DFT results

At the AM05 level, a neutral Ni-on-Si antisite (NiSi) (9-fold site) in orthorhombic MoNi$_2$Si$_3$ (Pmc2$_1$, #26) (24-atom host supercell, chemical potentials taken from the elemental phases) (remark: doubtful: it includes the strain energy of another functional's geometry) shows a formation energy of 2.62 eV.
At the PBEsol+SOC level, a neutral V-on-Zr antisite in Zr2VCo3 (R-3m) (24-atom cell) shows a density of states within about 0.4 eV of the Fermi level of 1.072 states/eV per atom, a net spin moment of the cell of 1.881 μB, a largest spin moment on one atom of 1.207 μB and a largest orbital moment on one atom, in size of 0.024 μB.
At the GLLB-SC level, orthorhombic BaCaCdPBi (Cmc2$_1$, #36) shows a mean electron effective mass of 0.12 m_e.
According to PBE0, AgAlO2 (P63/mmc) has a theoretical widest gap near the Fermi level of 3.690 eV and a theoretical gap between filled and empty levels of 3.690 eV. As measured, AgAlO2 (Pna21) has a band gap of 2.95 eV (powder).